Computed values

DFT-LDA predicts that the (11-20) face of MgSnN<sub>2</sub> (magnesium tin nitride) (R3m) (5.1 Å film) has an ionization potential of 5.1 eV.

DFT (PBE) predicts that the (111) surface of antifluorite Na2S (Fm-3m) (3.8 Å film) (remark: doubtful: it includes the strain energy of another functional's geometry) has a surface energy of 0.2 J/m².

rev-vdW-DF2 gives a 2D form of PtSSe (P3m1) (1 layer) (remark: doubtful) an electron affinity of 4.3 eV.

DFT (PBEsol) gives a (110) thin film of NiFe (about 10 Å thick, with Al for the outermost Fe) (remark: doubtful) a spin polarisation near the Fermi level of -29.54 %.

GW (G0W0 from PBE) gives BeTe (F-43m) a theoretical band gap of 2.7 eV. As measured, it has a band gap of 2.7 eV (zincblende).

optB88-vdW gives the (100) surface of ZrTiSi2 (Pmn21) (7.5 Å film) a work function of 4.0 eV.

DFT-LDA predicts that a neutral As antisite on the Sb site (AsSb) in InGaAsSb (Pmm2) (32-atom cell) has a theoretical gap between filled and empty levels of 0.000 eV.

DFT (PBEsol) predicts that the (010) surface of α-ZrSi (Pnma) (5.7 Å film) has a mean distance to the nearest neighbour of 2.535 Å, a distance between the film's outermost nuclei of 3.921 Å and a shortest distance between two atoms of 2.403 Å.

DFT-LDA predicts that a 2D form of InS (indium(II) sulfide) (R3m) (2 layers) has an ionization potential of 6.3 eV.

SevenNet-0 (machine-learned potential) predicts that ordered Sn<sub>0.5</sub>Si<sub>0.5</sub>O<sub>2</sub> (C222<sub>1</sub>) has a volume of 18 Å³ per atom.

DFT (PBEsol) predicts that TeSe<sub>5</sub> (C2) has a shear modulus (Hill average) of 19.82 GPa, a Young's modulus (Hill average) of 49.27 GPa, a Poisson's ratio (Hill average) of 0.243, a longitudinal speed of sound in a polycrystal of 3.188 km/s and a transverse speed of sound in a polycrystal of 1.857 km/s.

AM05 predicts that In at the Ga position (InGa) (site 2 of 5) in Ga<sub>5</sub>AlAs<sub>6</sub> (P3m1) (1 in 15) (remark: doubtful: it includes the strain energy of another functional's geometry) has a substitution energy of 0.4 eV.

DFT-LDA gives the (11-20) face of AgGaO<sub>2</sub> (silver gallate) (P3m1) (7.7 Å film) an ionization potential of 6.2 eV.

DFT (PBEsol) predicts that P at the Se position (PSe) in Bi<sub>2</sub>O<sub>2</sub>Se (bismuth oxyselenide) (I4/mmm) (1 in 5) (remark: doubtful) has a net spin moment of the cell of 1 μB.

PET-OMAD-S (machine-learned potential) gives the (11-20) surface of Sn2GeSeTe2 (P3m1) (8.7 Å film) a surface energy of 0.3 J/m².

TPSS predicts that a neutral Ca antisite on the Mg site (CaMg) in CaMgO<sub>4</sub> (P2<sub>1</sub>/c) (24-atom cell, from the pure elements) (remark: doubtful: it includes the strain energy of another functional's geometry) has a defect formation energy of -0.1 eV.

DFT (PBEsol) predicts that Mg<sub>3</sub>CdZn<sub>2</sub>S<sub>6</sub> (C2) has a mean electron mass of 0.21 electron masses.

DFT-LDA gives a 2D form of In<sub>5</sub>AlTe<sub>6</sub> (remark: doubtful) an ionization potential of 5.5 eV.

DFT (PBEsol) predicts that a neutral Si antisite on the C site (SiC) in CSi<sub>3</sub> (P-4m2) (32-atom cell) has a mean outward shift of the defect site's first shell of neighbours of 0.347 Å and a largest shift of a host atom of 0.350 Å.

DFT (PBEsol) predicts that the WC-type niobium(III) nitride(11-20) surface (14.6 Å film) has a density of states within about 0.2 eV of the Fermi level of 0.343 states/eV per atom.

DFT (PBE) predicts that the (100) face of LuNi<sub>2</sub>B<sub>2</sub>C (lutetium nickel borocarbide) (I4/mmm) (5.2 Å film) has a work function of 4.2 eV.

revPBE+D3(BJ) gives AgTe<sub>3</sub> (Im-3m) a volume of 27 Å³ per atom. When AgTe3 (R3m) is measured, the volume is 28.44 Å³/atom (diffraction).

DFT (PBE) gives Ga substituting for In in zinc-blende InSb (F-43m) (1 in 16) a theoretical gap between filled and empty levels of 0.000 eV.

rev-vdW-DF2 predicts that the neutral S vacancy (VS) (site 4 of 4) in Mo<sub>2</sub>S<sub>2</sub>TeSe (P3m1) (36-atom cell, from the pure elements) has a defect formation energy of 3.5 eV.